* Cd1 S4 Zn3 in Amm2, orthorhombic: HISS+SOC computed minimum direct band gap 3.495 eV [experimental value: Cd0.25Zn0.75S (alloy, P63mc): band gap = 3.2 eV (film, optical absorption)]
* Al1 As1 Ga3 N3 in Cm, monoclinic: DFT (LDA) D(E) averaged from about 0.2 eV below to about 0.2 eV above EF 0.055 states/eV per atom
* thortveitite-type manganese(II) diarsenate: DFT-HSE06 (remark: not the ground state) highest spin magnetic moment among all atomic sites 4.444 μB
* half-Heusler MgPtSb: WC computed E_gap 0.00 eV
* Ge4 Mn1 S1 Se4 in R3m, rhombohedral: PET-OMat-S (machine-learned potential) (remark: not the ground state; without LO-TO splitting) top zone-centre optical mode 227 cm^-1
* Nb3MoAl2C2 in P3m1: DFT-r2SCAN ab-plane electron-phonon resistivity at 300 K 13.89 μΩ cm, electron-phonon mass enhancement parameter λ 0.319, mean free path le of conduction electrons at 300 K 8.046 nm
* Sr4OSe3 in R-3m: optPBE-vdW (remark: without LO-TO splitting) top zone-centre optical mode 297 cm^-1
* Bi2 Mg2 Sr1 in I4/mmm, tetragonal, (001) in-plane biaxial strain of +1%: DFT-HSE06 lattice strain perpendicular to the (001) planes -0.461 %
* Cd2 S1 Te3 Zn2 in P3m1, trigonal: SCAN computed minimum direct band gap 0.374 eV
* Rb2PoI6 in I4/m: SG4 C33 15.75 GPa, C44 2.92 GPa, Hill-averaged Poisson ratio 0.318, longitudinal sound speed in the polycrystalline material 1.654 km/s, polycrystalline shear wave velocity 0.855 km/s, Debye characteristic temperature from elastic data 80.74 K
* auric bromide (AuBr3) in R-3m, rhombohedral: DFT-HSE06 cell volume per atom 31.8 Å³ per atom [experimental value: AuBr3 (P21/c): volume = 30.66 Å³/atom (diffraction)]
* Hg1 Se1 Sn1 in P3m1, trigonal: MS-PBEl cell volume per atom 29.5 Å³ per atom
* Al1 As2 B1 in P-4m2, tetragonal: DFT-r2SCAN (remark: doubtful: two programs disagree under PBEsol) c-axis κ_lat at 300 K 36.36 W/mK
* Al2 Cu1 Pt1 in Cmme, orthorhombic: DFT-PBEsol cell volume per atom 13.7 Å³ per atom
* Ga1 Ni1 Sr1 Zn1 in R3m, rhombohedral: MACE-MPA-0 (machine-learned potential) (remark: without LO-TO splitting) top zone-centre optical mode 205 cm^-1
* Au1 La1 S2 in P21/m, monoclinic, +3.6% uniaxial strain parallel to [100]: PET-OMat-S (machine-learned potential) (remark: doubtful) strain energy 5.063 meV/atom, uniaxial stress (tension positive) 1.442 GPa
* Mo1 W3 in Pmm2, orthorhombic: DFT-PBEsol (remark: doubtful) D(E) averaged from about 0.2 eV below to about 0.2 eV above EF 0.362 states/eV per atom
* Hf1 S3 Se7 Zr4 in P3m1, trigonal: SevenNet-l3i5+D3(BJ) (machine-learned potential) lowest ω_opt(Γ) (< 0 if imaginary) 15.21 cm^-1
* Br1 N3 Sr1 in P21/m, monoclinic: DFT-PBEsol Debye characteristic temperature from elastic data 305.4 K
* Al1 As3 N1 Sb3 in Cm, monoclinic, (001) in-plane biaxial strain of +3%: DFT-PBEsol cell volume per atom 24.8 Å³ per atom
* Nb1 P1 Ru1 in F-43m, cubic: rSCAN me* 0.28 m0
* Al5 As4 Bi2 In1 in P3m1, trigonal: LAK D(E) averaged from about 0.4 eV below to about 0.4 eV above EF 0.135 states/eV per atom
* NbW2Mo9 in Immm, +0.75% biaxial strain in the (010) plane: DFT-PBEsol lowest ω_opt(Γ) (< 0 if imaginary) 135.4 cm^-1
* MnP-type palladium monosilicide in Pnma, orthorhombic: DFT-HSE06 cell volume per atom 14.6 Å³ per atom [experimental value: volume = 14.65 Å³/atom (diffraction)]